According to r²SCAN, Fe₄TiMnO₈ (Imm2) has a net spin moment of 0.30 μ_B/atom.
According to LAK, RuSi2 (Fm-3m) (on the lattice of CoSi2) has a D(E) averaged from about 0.2 eV below to about 0.2 eV above EF of 0.557 states/eV per atom and an average vF of 6.873 10⁵ m/s.
At the PET-OMat-S (machine-learned potential) level, Ga3PAsSb (P3m1) (+1.5% biaxial strain in the (0001) plane) shows a strain energy per atom of 4.364 meV/atom and an average in-plane stress (σxx + σyy)/2 (tensile > 0) of 1.786 GPa.
At the rev-vdW-DF2 level, CaSn₂ZnSe₄ (P4mm) (at 1 GPa) shows a calculated band gap Eg of 0.00 eV.
According to PBE+D3, AlB5As6 (P-62m) has a mean atomic volume of 19.7 Å³/atom.
At the LDA level, AgWO₃ (Pm3̄m) shows a D(E) averaged from about 0.2 eV below to about 0.2 eV above EF of 0.215 states/eV per atom.
At the GGA-PBEsol level, BeGeAs2 (R3m) shows a D(E) averaged from about 0.2 eV below to about 0.2 eV above EF of 0.045 states/eV per atom.
According to MACE-MPA-0 (machine-learned potential), Na4GeO3 (Cc) has a lowest zone-center optical phonon frequency (negative if imaginary) of 62.31 cm⁻¹.
According to PBE+D3(BJ), ordered InTe₀.₅Se₀.₂₅S₀.₂₅ (P3m1) has a mean atomic volume of 31.1 Å³/atom.
According to rev-vdW-DF2, ordered LiCl₀.₅I₀.₅ (Amm2) has a calculated Eg^dir of 3.946 eV.
At the GGA-PBEsol level, ordered In₀.₂₅Ga₀.₂₅Al₀.₅N (P4̄2m) (remark: without LO-TO splitting) shows a highest phonon wavenumber at q = 0 (without LO–TO splitting) of 667 cm⁻¹.
At the PET-OMat-S (machine-learned potential) level, ordered In₀.₅Ga₀.₅P₀.₅Sb₀.₅ (P3m1) shows a lowest zone-center optical phonon frequency (negative if imaginary) of 43.27 cm⁻¹.
At the HSE06 level, ordered AlAs₀.₅Sb₀.₅ (P4̄m2) shows a calculated Eg^dir of 1.390 eV.
At the EAM (force field) level, CuCoNi (I4mm) shows a lowest zone-center optical phonon frequency (negative if imaginary) of 165.8 cm⁻¹.
According to PET-OMAD-S (machine-learned potential), ordered Ba₀.₅Sr₀.₅HfO₃ (P4/mmm) has a mean atomic volume of 14.0 Å³/atom.
According to GGA-PBE, Mg3ZnO4 (Pm-3m) (+0.75% shear strain between [001] and [110]) has a strain energy per atom of 0.222 meV/atom and a σ_shear of 0.946 GPa.
At the LDA level, ZrCl4 (P2/c) shows a calculated band gap Eg of 3.24 eV.
At the SevenNet-0 (machine-learned potential) level, MgCoAu (Amm2) shows a ΔEf of -0.10 eV atom⁻¹.
According to GGA-PBEsol, ordered In₀.₈Ga₀.₂P₀.₂As₀.₈ (R3m) (-1.2% uniaxial strain along [0001]) has a strain energy per atom of 1.209 meV/atom and a σ (uniaxial, tension positive) of -1.188 GPa.
According to HSE06, Ta₅V₅N₁₂ (P321) has a largest atomic spin magnetic moment of 1.103 μ_B.
At the GGA-PBEsol level, HfGe₂Si₃N₈ (C2) shows a calculated Eg^dir of 1.972 eV.
According to r²SCAN, RbBr3 (I4/mmm) has a D(E) averaged from about 0.2 eV below to about 0.2 eV above EF of 1.197 states/eV per atom and an average vF of 3.050 10⁵ m/s.
According to r²SCAN, ordered CdS₀.₅Te₀.₅ (Cm) (+3% biaxial strain in the (010) plane) has a first-shell Cd bond distance (max.) of 2.896 angstrom and an out-of-plane strain normal to (010) of -2.575 %.
According to PW91, CoCu3 (Cmmm) has a net spin moment of 0.31 μ_B/atom.
When CrN (Fm-3m) is measured, the ordered moment is 2.4 μB (for Cr, in the orthorhombic phase below the Néel point, by neutron diffraction). At the WC level, rock-salt CrN (Fm3̄m) (remark: not the ground state) shows a D(E) averaged from about 0.2 eV below to about 0.2 eV above EF of 1.158 states/eV per atom, an average vF of 2.503 10⁵ m/s, a spin polarization around the Fermi energy of 55.52 % and a largest atomic spin magnetic moment of 1.712 μ_B.
At the GGA-PBEsol level, ordered Ge₀.₂₅Si₀.₇₅ (R3m) (-2.4% biaxial strain in the (0001) plane) (remark: doubtful) shows a strain energy per atom of 16.10 meV/atom.
At the LAK level, In2AlP3 (Imm2) shows a calculated Eg^dir of 2.425 eV.
At the revPBE level, CuPt-ordered In₀.₅Ga₀.₅P (on the lattice of InAlP2) shows a hole effective mass (harmonic mean over directions) of 0.189 mₑ.
At the LDA level, β-InSe (-4.5% biaxial strain in the (0001) plane) shows a mean atomic volume of 26.3 Å³/atom.
According to MACE-MPA-0 (machine-learned potential), LaYAl₂O₆ (P4/mmm) has a mean atomic volume of 10.7 Å³/atom.
At the SevenNet-l3i5 (machine-learned potential) level, La₃ScGe₃ (P6̄m2) (at 4.5 GPa) (remark: doubtful: it relaxed to a cell whose proportions differ from the given one's by over 8%) shows a mean atomic volume of 25.8 Å³/atom.
In experiments on Li2VSiO5 (P4/nmm), a = 6.355, c = 4.449 Å (293 K, diffraction). At the PBE+U level, Li₂VSiO₅ (P4/nmm) shows a lattice parameter a of 6.424 angstrom and a c-axis lattice parameter of 4.517 angstrom.